Q: What does HSE06 give for Br incorporated on the Se sublattice (BrSe) in ordered GeSe$_{0.25}$Te$_{0.75}$ (Cm) (1 in every 4 substituted)?
A: The calculated maximum gap around the Fermi energy is 0.683 eV and the calculated E$_{gap}$ (HOMO-LUMO) is 0.000 eV.

Q: What does HSE06 give for NaHCN$_{2}$ (Pbcm)?
A: The calculated maximum gap around the Fermi energy is 5.429 eV and the calculated E$_{gap}$ (HOMO-LUMO) is 5.429 eV.

Q: What does HSE06 give for a neutral Tl-on-Rb antisite in Rb2NaTlF6 (Fm-3m) (40-atom cell)?
A: The calculated maximum gap around the Fermi energy is 5.102 eV and the calculated E$_{gap}$ (HOMO-LUMO) is 5.102 eV.

Task: estimate the r²SCAN+rVV10 result for Sn substituting for Si in BeAg2SiTe4 (I-4) (1 in 4).
Answer: calculated maximum gap around the Fermi energy 0.986 eV and calculated E$_{gap}$ (HOMO-LUMO) 0.986 eV

Q: What does optB88-vdW give for Sb$_{2}$Te$_{3}$ (Fdd2)?
A: The calculated maximum gap around the Fermi energy is 0.261 eV and the calculated E$_{gap}$ (HOMO-LUMO) is 0.261 eV.
When Sb2Te3 (rhombohedral, R-3m) is measured, the band gap is 0.3 eV.

Q: What does HISS give for RbKS (Pnma)?
A: The calculated maximum gap around the Fermi energy is 3.746 eV and the calculated E$_{gap}$ (HOMO-LUMO) is 3.746 eV.

Q: What does B1WC give for Se substituting for Cl (site 2 of 4) in GaAlCl4 (P21/c) (1 in 16)?
A: The calculated maximum gap around the Fermi energy is 2.541 eV, the calculated E$_{gap}$ (HOMO-LUMO) is 1.472 eV, the total magnetization of the cell is 1 Bohr magnetons and the maximum spin magnetic moment on a single atom is 0.320 Bohr magnetons.

Q: What does DD-RSH-CAM give for the Se$_{\mathrm{S}}$ defect (site 2 of 3) in wurtzstannite copper zinc germanium sulfide (1 in 16)?
A: The calculated maximum gap around the Fermi energy is 2.256 eV and the calculated E$_{gap}$ (HOMO-LUMO) is 2.256 eV.
Experimentally, undoped Cu2ZnGeS4 (orthorhombic, Pmn21) has a band gap of 2.0 eV.

Task: estimate the GW (G0W0 from HSE06) result for Mg incorporated on the Zn sublattice (MgZn) in LiNbO3-type ZnSnO$_{3}$ (1 in every 8 substituted).
Answer: calculated maximum gap around the Fermi energy 3.818 eV and calculated E$_{gap}$ (HOMO-LUMO) 3.818 eV
As measured, undoped ZnSnO3 (R3c) has a band gap of 3.4 eV.

Task: estimate the HSE06 result for Tc incorporated on the Re sublattice (TcRe) in LiBa$_{2}$ReN$_{4}$ (P2$_{1}$/m) (1 in every 4 substituted).
Answer: calculated maximum gap around the Fermi energy 2.786 eV and calculated E$_{gap}$ (HOMO-LUMO) 2.786 eV

Task: estimate the HSE06 result for ordered Ga$_{0.875}$Al$_{0.125}$Sb (Pmm2).
Answer: calculated maximum gap around the Fermi energy 0.828 eV and calculated E$_{gap}$ (HOMO-LUMO) 0.828 eV

Task: estimate the HSE06 result for a neutral Zn monovacancy (VZn) (next to 1 S and 3 Se) in Zn$_{5}$SSe$_{2}$Te$_{2}$ (Cm) (calculated in a cell of 30 atoms).
Answer: calculated maximum gap around the Fermi energy 2.161 eV and calculated E$_{gap}$ (HOMO-LUMO) 0.000 eV

Task: estimate the HSE06 result for Fe incorporated on the Ge sublattice (FeGe) in CdGeP$_{2}$ chalcopyrite (1 in every 8 substituted).
Answer: calculated maximum gap around the Fermi energy 1.171 eV and calculated E$_{gap}$ (HOMO-LUMO) 1.171 eV
As measured, CdGeP2 (chalcopyrite, I-42d) has a band gap of 1.72 eV (300 K, direct, undoped).

Task: estimate the DD-RSH-CAM+SOC result for a neutral Sn interstitial in Cd4Sn5GeO16 (P-1) (26-atom cell).
Answer: calculated maximum gap around the Fermi energy 2.250 eV and calculated E$_{gap}$ (HOMO-LUMO) 2.250 eV

Task: estimate the r2SCAN result for Cr incorporated on the B sublattice (CrB) in hexagonal Mg$_{3}$BN$_{3}$ (1 in every 8 substituted).
Answer: calculated maximum gap around the Fermi energy 0.396 eV and calculated E$_{gap}$ (HOMO-LUMO) 0.396 eV

Task: estimate the HSE06 result for a neutral Ca monovacancy (VCa) (site 3 of 3) in Ca$_{4}$NBiSe (Cmcm) (calculated in a cell of 28 atoms).
Answer: calculated maximum gap around the Fermi energy 1.590 eV and calculated E$_{gap}$ (HOMO-LUMO) 0.000 eV

Task: estimate the HISS result for Ta substituting for V in scheelite-type YVO4 (I41/a) (1 in 4).
Answer: calculated maximum gap around the Fermi energy 5.425 eV and calculated E$_{gap}$ (HOMO-LUMO) 5.425 eV
When undoped YVO4 (zircon, I41/amd) is measured, the band gap is 3.8 eV (single crystal, optical absorption and reflectance).

Q: What does DD-r²SCANH give for a neutral Sb-on-Al antisite in In3AlP2Sb2 (Cmm2) (32-atom cell)?
A: The calculated maximum gap around the Fermi energy is 0.677 eV and the calculated E$_{gap}$ (HOMO-LUMO) is 0.677 eV.

Q: What does AM05 give for a neutral Ba monovacancy (VBa) (site 2 of 2) in KBa$_{2}$TlI$_{6}$ (R3) (calculated in a cell of 30 atoms)?
A: The calculated maximum gap around the Fermi energy is 3.045 eV and the calculated E$_{gap}$ (HOMO-LUMO) is 0.851 eV.

Task: estimate the DD-RSH-CAM result for a neutral Zn vacancy (next to 3 Se and 1 Te) in Cd4Zn2Se5Te (Cm) (36-atom cell).
Answer: calculated maximum gap around the Fermi energy 1.300 eV, total magnetization of the cell 2 Bohr magnetons and maximum spin magnetic moment on a single atom 0.510 Bohr magnetons

Q: What does HSE06 give for Si incorporated on the Al sublattice (SiAl) (site 4 of 4) in InAl$_{2}$PAs$_{2}$ (P3m1) (1 in every 16 substituted)?
A: The calculated maximum gap around the Fermi energy is 0.318 eV and the calculated E$_{gap}$ (HOMO-LUMO) is 0.000 eV.

Task: estimate the HSE06+D3(BJ) result for Ga substituting for Pt in ZrSnPtSe6 (P3m1) (1 in 4).
Answer: calculated maximum gap around the Fermi energy 0.202 eV and calculated E$_{gap}$ (HOMO-LUMO) 0.000 eV

Task: estimate the HSE06 result for NiAs-type BaO (P6$_{3}$/mmc).
Answer: calculated maximum gap around the Fermi energy 3.802 eV and calculated E$_{gap}$ (HOMO-LUMO) 3.802 eV
Experiment gives BaO (NaCl structure, Fm-3m) a band gap of 3.98 eV (2 K, direct, at X).

Task: estimate the PBEsol result for a neutral I monovacancy (VI) (next to 3 Ge) in a sheet of SrGe$_{2}$I$_{6}$ (calculated in a cell of 27 atoms).
Answer: calculated maximum gap around the Fermi energy 1.290 eV and calculated E$_{gap}$ (HOMO-LUMO) 0.104 eV

Q: What does LDA give for a neutral Hg antisite on the S site (HgS) (next to 1 Hg and 3 Mg) in Mg$_{2}$Hg$_{2}$ZnS$_{5}$ (Cm) (calculated in a cell of 30 atoms)?
A: The calculated maximum gap around the Fermi energy is 0.616 eV and the calculated E$_{gap}$ (HOMO-LUMO) is 0.616 eV.

Task: estimate the HSE06 result for a neutral Al vacancy in YInAlN3 (P21) (36-atom cell).
Answer: calculated maximum gap around the Fermi energy 1.411 eV, calculated E$_{gap}$ (HOMO-LUMO) 1.411 eV, total magnetization of the cell 3 Bohr magnetons and maximum spin magnetic moment on a single atom 0.731 Bohr magnetons

Task: estimate the HSE06 result for a neutral S vacancy (site 1 of 6) in Cd2Zn5S6Se (R3m) (42-atom cell).
Answer: calculated maximum gap around the Fermi energy 1.736 eV and calculated E$_{gap}$ (HOMO-LUMO) 1.736 eV

Task: estimate the rev-vdW-DF2 result for Sr substituting for Ba in BaTeS3 (Pnma) (12.5% Sr).
Answer: calculated maximum gap around the Fermi energy 1.852 eV and calculated E$_{gap}$ (HOMO-LUMO) 1.852 eV

Q: What does HSE06 give for the neutral Sc self-interstitial ($\mathrm{Sc_{i}}$) in YLuSc$_{2}$O$_{6}$ (R3) (calculated in a cell of 40 atoms)?
A: The calculated maximum gap around the Fermi energy is 4.778 eV and the calculated E$_{gap}$ (HOMO-LUMO) is 0.000 eV.

Q: What does PBEsol give for Sb incorporated on the Mg sublattice (SbMg) (site 1 of 2) in ordered Mg$_{0.75}$Cd$_{0.25}$O (Pmn2$_{1}$) (1 in every 12 substituted)?
A: The calculated maximum gap around the Fermi energy is 1.447 eV and the calculated E$_{gap}$ (HOMO-LUMO) is 0.000 eV.

Q: What does HSE06 give for ordered Sc$_{0.625}$Ga$_{0.375}$N (P2/m)?
A: The calculated maximum gap around the Fermi energy is 2.186 eV and the calculated E$_{gap}$ (HOMO-LUMO) is 2.186 eV.

Q: What does HSE06 give for Sc$_{15}$SnO$_{24}$ (C2)?
A: The calculated maximum gap around the Fermi energy is 3.764 eV, the calculated E$_{gap}$ (HOMO-LUMO) is 1.112 eV and the maximum spin magnetic moment on a single atom is 0.234 Bohr magnetons.